DFT-r2SCAN run on Sc3Si5 [P-62m] finished: bulk modulus B_0 = 102 GPa
DFT-r2SCAN run on CuCd₂GaS₄ [Cm] finished: bulk modulus B_0 = 43 GPa
DFT-r2SCAN run on SrMg2Au4 [I4/mmm] finished: bulk modulus B_0 = 79 GPa
DFT-PBEsol run on Y₂Zn₁₇ [R3̄m] finished: bulk modulus B_0 = 97 GPa
r²SCAN+rVV10 run on CaZnS₂ [Pmn2₁] finished: bulk modulus B_0 = 58 GPa
DFT-r2SCAN run on DyAgSi [P6̄2m] finished: bulk modulus B_0 = 97 GPa
r²SCAN+U run on Fe₆GaTi₅O₁₈ [P1] finished: bulk modulus B_0 = 189 GPa
r²SCAN+rVV10 run on Bi2CuSe3Cl [P21/m] finished: bulk modulus B_0 = 46 GPa
r²SCAN+rVV10 run on BaAg₂SnS₄ [I222] finished: bulk modulus B_0 = 43 GPa
r²SCAN+rVV10 run on BaZn₂O₃ [Cmc2₁] finished: bulk modulus B_0 = 103 GPa
DFT-r2SCAN run on wurtzite BP finished: bulk modulus B_0 = 170 GPa [experiment: BP (zincblende, F-43m): bulk modulus = 170 GPa]
r²SCAN+rVV10 run on NaIn₂Sn₃ [P3̄m1] finished: bulk modulus B_0 = 45 GPa
DFT-r2SCAN run on clinohedrite (CaZnSiO₄·H₂O) finished: bulk modulus B_0 = 97 GPa
r²SCAN+rVV10 run on Ti₄ZnBi₂ [I4/mcm] finished: bulk modulus B_0 = 83 GPa
DFT-r2SCAN run on Ca₃BiO₆ [R3̄] finished: bulk modulus B_0 = 97 GPa
r²SCAN+rVV10 run on PtAu₂Sn₄ [R3̄m] finished: bulk modulus B_0 = 95 GPa
DFT-PBEsol run on RbY3Te4 [P63/mmc] finished: bulk modulus B_0 = 43 GPa
DFT-r2SCAN run on CuIn2AsS2 [I-4m2] finished: bulk modulus B_0 = 67 GPa
DFT-r2SCAN run on antifluorite K₂O finished: bulk modulus B_0 = 32 GPa
r²SCAN+rVV10 run on CeMgSbN [P4/nmm] finished: bulk modulus B_0 = 66 GPa
DFT-r2SCAN run on CaPr₂Si₂ [P4/mbm] finished: bulk modulus B_0 = 63 GPa
DFT-r2SCAN run on PtAs [P2₁/c] finished: bulk modulus B_0 = 138 GPa
r²SCAN+U+rVV10 run on Li₄Co₃Sn₃Sb₂O₁₆ [Cm] finished: bulk modulus B_0 = 133 GPa
DFT-r2SCAN run on LiSrGa₄ [P6/mmm] finished: bulk modulus B_0 = 50 GPa
r²SCAN+rVV10 run on MgAl2Te4 [I-4] finished: bulk modulus B_0 = 32 GPa
DFT-r2SCAN run on YCu4Zn4Ga4 [I4/mmm] finished: bulk modulus B_0 = 113 GPa
DFT-r2SCAN run on CaDy₃Mn₄Si₄ [P4mm] finished: bulk modulus B_0 = 78 GPa
DFT-r2SCAN run on CsAsTeO₆ [P312] finished: bulk modulus B_0 = 63 GPa
DFT-r2SCAN run on Sr₃Ir₂O₇ [P2/c] finished: bulk modulus B_0 = 153 GPa [experiment: Sr3Ir2O7 (I4/mmm): bulk modulus = 157 GPa (298 K, synchrotron powder XRD in diamond anvil cell)]
DFT-r2SCAN run on RbNdTe₄ [P4/nbm] finished: bulk modulus B_0 = 27 GPa
DFT-r2SCAN run on PbSnTeO6 [P-31c] finished: bulk modulus B_0 = 103 GPa
DFT-r2SCAN run on Sc₂InTe [P6₃/mmc] finished: bulk modulus B_0 = 62 GPa